formula & symmetry & case & theory & remark & result & observed \\
\hline
YSc4N5 (yttrium scandium nitride) & Immm, No. 71 & - & r²SCAN & - & calculated smallest direct gap 0.902 eV & - \\
AuInSn3 intermetallic & Cc, No. 9 & - & PET-MAD-S 1.6 (machine-learned potential) & - & G_VRH 16.44 GPa; VRH Young's modulus 44.81 GPa & - \\
Ti2TaNb3N6 & Cm & - & GGA-PBE & doubtful: the average over energy may be far from the value at the Fermi level itself, and can even change the other way & density of states within about 0.4 eV of the Fermi energy 0.449 states/eV per atom & - \\
V2Se5 & I4/mmm & - & GGA-PBEsol & - & cell volume per atom 33.4 Å³ per atom & - \\
MoSSe & - & 2D slab, both in-plane lattice constants changed by +2% & GGA-PBEsol & - & total energy per atom referenced to zero strain 10.78 meV/atom; mean in-plane 2D stress (positive = tensile) 2.932 N/m & - \\
PbSi5C6 & P3m1 & - & PET-MAD-S 1.6 (machine-learned potential) & - & C44 110.6 GPa & - \\
SrFe2HfO6 (strontium iron hafnium oxide) & P4/mmm, No. 123 & - & MACE-MPA-0 (machine-learned potential) & without LO-TO splitting & highest phonon wavenumber at q = 0 (without LO–TO splitting) 683 cm-1 & - \\
Th3Si2 (thorium silicide) & P4/mbm, No. 127 & +1% isotropic strain within the (100) plane & GGA-PBEsol & - & density of states within about 0.2 eV of the Fermi energy 0.837 states/eV per atom; total energy per atom referenced to zero strain 2.936 meV/atom; mean in-plane stress (negative in compression) 1.776 GPa & - \\
GeSi3C3Sn & C2, No. 5 & - & GGA-PBEsol & - & minimum first-shell distance around Sn 2.187 angstrom; distance from tin to the furthest atom in its first coordination sphere 2.485 angstrom & - \\
ScN (scandium nitride) & P6_3/mmc, No. 194 & starting model isostructural with NiAs & MACE-MPA-0 (machine-learned potential) & - & cell volume per atom 12.0 Å³ per atom & ScN (Fm-3m): volume = 10.94 Å³/atom (diffraction) \\
Ga2InN3 (gallium indium nitride) & P-3m1, No. 164 & - & GGA-PBE & - & crystal density 7.561 g cm⁻³; average nearest-neighbour interatomic distance 2.187 angstrom; cell parameter a 3.125 angstrom; cell parameter along the c axis 7.692 angstrom; mean bond length between the Ga site and its 6 nearest neighbours 2.169 angstrom & - \\
Sn2SSe & Pmn2_1, No. 31 & +1% isotropic strain within the (010) plane & rev-vdW-DF2 & - & cell volume per atom 26.5 Å³ per atom & - \\